Simulation summary

HSE06@PBE gives the (11-20) Ga2AlP2As surface (P3m1) (t_film = 5.9 Å) an ionization potential (IP) of 5.81 eV.
r2SCAN+D3(BJ) predicts that HfTaTe4 (P2/m) has a cell parameter a of 6.616 Å, a b lattice parameter of 3.813 Å, a c-axis lattice parameter of 6.782 Å, a mass density of 8.441 g/cc, an average nearest-neighbor distance of 2.817 Å and an average distance from Ta to its 6 nearest neighbors of 2.810 Å.
PBEsol gives Ga3AlS6 (R3) a volume per atom of 17.7 Å³ per atom.
PBE gives MgGeO3 ilmenite a volume per atom of 10.1 Å³ per atom. Measurements on it find a volume of 9.67 Å³/atom (diffraction).
PBE predicts that the point defect Bi_{Si} (site 1 of 2) in Pd6GeSi2 (P3) (1/6 substitution) has a cell parameter a of 6.759 Å, a c-axis lattice parameter of 3.482 Å, an average nearest-neighbor distance at the 9-coordinate dopant site of 2.799 Å and a change in average atomic volume of 3.680 %.
PET-OMat-S (machine-learned potential) gives the point defect Vac_{Ge}^{0} (site 5 of 8) in SiGe (P2_1) (32-atom cell, Ge-rich growth conditions) an E_f of 2.75 eV.
PBE gives the (11-20) intermetallic Pd2AgSn2 surface (P3m1) (t_film = 4.4 Å) (remark: doubtful) a density of states within about 0.2 eV of the Fermi energy of 0.480 states/eV per atom.
LDA gives the (100) orthorhombic ZnGeN2 surface (Pna2_1) (t_film = 8.2 Å) an ionization potential (IP) of 5.91 eV.